{"formula": "CGeSi10", "sg": "P3m1, no. 156", "xc": "PET-OMat-S (machine-learned potential)", "min. optical phonon freq. at Γ (imag. as negative) [cm-1]": 66.51}
{"formula": "MnP-type NiSi", "sg": "Pnma", "case": "+1.5% uniaxial strain along [010]", "xc": "HISS", "calculated energy band gap [eV]": 0.00, "experimental value": "unstrained NiSi (Pnma): band gap 0 eV (a metal, no gap)"}
{"formula": "η-Hf3N2", "sg": "R-3m, no. 166", "xc": "LDA", "average volume per atom [A^3/atom]": 13.3}
{"formula": "GaCl2I", "sg": "P-1", "xc": "HSE06+D3", "calculated smallest valence-to-conduction band gap at the same k-point [eV]": 4.548}
{"formula": "BiKLi2", "sg": "Pmmn, no. 59", "xc": "WC", "maximum zone-centre vibrational frequency of the computational cell [cm-1]": 380.9}
{"formula": "Au4Li3Zn", "sg": "P4/mmm, no. 123", "xc": "PBEsol+D3(BJ)", "density of states within about 0.2 eV of the Fermi energy [states/eV per atom]": 0.265}
{"formula": "Al2GaP3", "sg": "Imm2, no. 44", "case": "-2% [100] uniaxial strain", "xc": "PBEsol", "average volume per atom [A^3/atom]": 20.1}
{"formula": "Al2InSrZn", "sg": "Imm2, no. 44", "case": "at the lattice parameters of SrZnInGa2", "xc": "HISS", "density of states within about 0.2 eV of the Fermi energy [states/eV per atom]": 0.180}
{"formula": "MgV2I6", "sg": "C2/m", "xc": "optPBE-vdW", "net magnetization [Bohr magnetons per atom]": 0.67}
{"formula": "Fe4Pd5", "sg": "I4/mmm", "xc": "MACE-MPA-0 (machine-learned potential)", "remark": "doubtful: the cell is unstable against strain in DFT", "G_H [GPa]": 65.35, "isotropic Young's modulus in the Voigt–Reuss–Hill (VRH) scheme [GPa]": 172.9, "second-order elastic constant C11 [GPa]": 270.4, "second-order elastic constant C12 [GPa]": 87.18, "second-order elastic constant C13 [GPa]": 136.7, "second-order elastic constant C33 [GPa]": 201.8}
{"formula": "Ruddlesden-Popper strontium orthotitanate", "sg": "I4/mmm, no. 139", "case": "sheared by +1.5% between the [001] and [110] axes", "xc": "PBEsol", "remark": "without LO-TO splitting", "highest optical phonon frequency at Γ [cm-1]": 557, "experimental value": "unstrained Sr2TiO4 (I4/mmm): highest zone-centre phonon 578 cm⁻¹ (powder, Raman)"}
{"formula": "anatase titania", "sg": "I41/amd, no. 141", "case": "-0.8% [001] uniaxial strain", "xc": "DD-RSH-CAM", "calculated energy band gap [eV]": 4.61, "experimental value": "unstrained TiO2 (anatase, I41/amd): band gap 3.23 eV"}
{"formula": "Co3V2", "sg": "I4/mmm, no. 139", "case": "external pressure of 8 GPa", "xc": "PBEsol", "net magnetization [Bohr magnetons per atom]": 0.36}
{"formula": "MoSnW6", "sg": "Pm-3, no. 200", "case": "at the lattice parameters of Nb6MoSn", "xc": "r2SCAN", "nearest-neighbor distance averaged over all atoms [Å]": 2.666, "average nearest-neighbor distance at the 14-coordinate W site [Å]": 3.052}
{"formula": "Ga2NbTa", "sg": "Pm, no. 6", "xc": "PBEsol+DMFT", "largest local d moment surviving at long times in the paramagnet [Bohr magnetons]": 0.094, "max. d-shell μ_inst [Bohr magnetons]": 1.723, "mass enhancement factor": 1.055}
{"formula": "Be4KSb3", "sg": "P4/mmm, no. 123", "xc": "PBEsol", "bulk modulus B [GPa]": 35}